Calculated properties

PBEsol run on hexagonal SrAu₂Ga (space group #194) finished: average volume per atom = 23 Å³/atom
rMS-RPBEl run on tetragonal Pd₂AgAuSb₈ (space group #139) finished: average volume per atom = 25 Å³/atom
r²SCAN run on orthorhombic Ca₃AgAu₂PSb₂ (space group #38) finished: average volume per atom = 23 Å³/atom
r²SCAN run on monoclinic LuScMn₂Fe₂C₄ (space group #5) finished: average volume per atom = 11 Å³/atom
TM run on Zr8Ga3Co (space group P422) finished: average volume per atom = 20 Å³/atom
rVV10 run on monoclinic NbTeSe (space group #8) finished: average volume per atom = 26 Å³/atom
r²SCAN run on tetragonal lithium gallium oxide (space group #122) finished: average volume per atom = 11 Å³/atom; vs lab value: LiGaO2 (Pna21): volume 10.75 Å³/atom (diffraction)
PET-OMat-S (machine-learned potential) run on Hf2AlB6 (space group P6/mmm) finished: average volume per atom = 10 Å³/atom